wurtzite ZnSe [P63mc], -3% biaxial strain in the (10-10) plane | r²SCAN+D4 | low-frequency dielectric constant: 9 [expt.: unstrained ZnSe (zincblende, F-43m): static permittivity = 9.2]
TiPtNi2 [P4/mmm, tetragonal] | DFT (r2SCAN) | electrical resistivity at 300 K: 13 μΩ·cm
ordered Pb2HgS1.5Se1.5 [C2/m, monoclinic] | MACE-MPA-0 (machine-learned potential) | mean atomic volume: 27 A^3/atom
CaRu2GeAs [I4mm], -0.5% biaxial strain in the (100) plane | DFT-PBEsol | mean atomic volume: 18 A^3/atom
Ca3As2P [P-62m, hexagonal], uniaxial [0001] strain of -0.75% | DFT-PBEsol | average DOS within approximately ±0.4 eV of the Fermi level: 0.116 states/eV per atom | E_strained − E_unstrained: 0.390 meV/atom | σ_uniaxial (tensile > 0): -0.683 GPa
CoSi2 [I4/mcm, tetragonal], under an applied pressure of 3 GPa | hybrid DFT (HSE06) | mean atomic volume: 12 A^3/atom [expt.: CoSi2 (Fm-3m) at ambient pressure: volume = 12.87 Å³/atom (diffraction)]
Sc2CuSi2 [P4/mbm] | PET-OMAD-S (machine-learned potential) (remark: without LO-TO splitting) | ω_max(Γ): 407 1/cm
Co2ZrGe2 [I4/mmm, tetragonal] | DFT (r2SCAN) | average DOS within approximately ±0.2 eV of the Fermi level: 0.527 states/eV per atom